Calculated properties

crystal & space group & case & method & remark & result & lab value \\
\hline
RbMgH$_2$F & P4/mmm & - & DD-RSH-CAM & - & theoretical smallest valence-to-conduction band gap at the same k-point 6.831 eV & - \\
K$_6$B$_2$Sb$_2$AsP & P1 & - & TASK & - & direction-averaged hole mass m$_h$ (harmonic mean) 1.415 m₀ & - \\
VWIrAu & Pmmm & - & PET-OMat-S (machine-learned potential) & - & frequency of the lowest Γ-point optical mode (negative values denote imaginary frequencies) 66.25 1/cm & - \\
Zr$_2$CdC & P6$_3$/mmc & - & optB86b-vdW & - & electronic density of states near the Fermi level (within about 0.2 eV) 0.698 states/eV per atom & - \\
CdHgS$_2$ & P$\bar{4}$m2 & (3,3) superlattice & PBEsol & - & average κ$_L$ at 300 K 1.656 W m-1 K-1; κ$_{lat}$ ⊥ c at 300 K 1.919 W m-1 K-1; lattice thermal conductivity κ$_L$ along c at 300 K 1.129 W m-1 K-1; orientation-averaged phonon thermal conductivity at 300 K for isotopically pure material 1.677 W m-1 K-1 & - \\
antiperovskite Cr$_3$PtN & - & - & revTPSS & not the ground state; doubtful & volume 11.0 Å3/atom & - \\
Al$_5$PSb$_4$ & I$\bar{4}$ & - & r2SCAN & - & direction-averaged hole mass m$_h$ (harmonic mean) 0.242 m₀ & - \\
Mg$_2$SiO$_4$ & I$\bar{4}$2d & P = 3 GPa & r2SCAN & without LO-TO splitting & highest phonon wavenumber at q = 0 (without LO–TO splitting) 970 1/cm & Mg2SiO4 (Fd-3m) at ambient pressure: highest zone-centre phonon = 834 cm⁻¹ (Raman) \\
NbW$_5$ & P$\bar{1}$ & - & r2SCAN & - & volume 16.2 Å3/atom & - \\
Ni$_4$In$_5$Sn$_3$ & P$\bar{4}$3m & - & PET-OMat-S (machine-learned potential) & - & volume 20.2 Å3/atom & - \\
Nb5Fe & P4/mmm & +1.6% biaxial strain in the (001) plane & r2SCAN & - & magnetic moment 0.13 μB per atom & - \\
Pt$_2$Al & Fm$\bar{3}$m & - & HISS & - & theoretical energy band gap 0.00 eV & - \\
Hf$_2$CN & Pmma & - & r²SCAN+SOC & - & electronic density of states near the Fermi level (within about 0.2 eV) 0.343 states/eV per atom & - \\
MgLaSn & P4/nmm & - & optB86b-vdW & - & electronic density of states near the Fermi level (within about 0.2 eV) 0.910 states/eV per atom & - \\
Cd4MnSeTe4 & R3m & - & HSE12s & not the ground state & theoretical energy band gap 1.20 eV & - \\
WMoRuPt & Pmmm & - & PBEsol & - & K$_0$ 322 GPa & - \\
Li$_2$PtO$_3$ & C2/m & uniaxial strain ε = +1.5% along [100] & r2SCAN & - & strain-induced change in total energy 1.144 meV atom⁻¹; stress along the uniaxial loading direction (positive for tension) 2.635 GPa & - \\
Ga$_2$SeTe$_2$ & R$\bar{3}$m & - & HSE03 & - & theoretical energy band gap 0.00 eV & Ga2SeTe2 (defect zincblende, vacancies without long-range order, F-43m): band gap = 1.27 eV (optical transmission and reflectance) \\
Ga$_2$BNAs$_2$ & Cm & - & HSE06 & - & theoretical energy band gap 0.00 eV & - \\
SrGa$_2$S$_2$Se$_2$ & Cccm & - & r²SCAN+rVV10 & - & CBM effective mass 0.42 m₀ & - \\
PdPt$_2$Al$_3$ & P4/mmm & - & r2SCAN & - & bulk resistivity × MFP, c direction 10.98 10⁻¹⁶ Ω m² & - \\
SrCaF$_4$ & Cmmm & - & r2SCAN & - & volume 17.6 Å3/atom & - \\
InAl$_4$PAs$_4$ & R3m & uniaxial strain ε = +1.5% along [0001] & r2SCAN & - & static dielectric constant ε$_0$ 10.9 & - \\
Cu$_2$InGaO$_4$ & Pmma & - & PBEsol & - & K$_0$ 149 GPa & - \\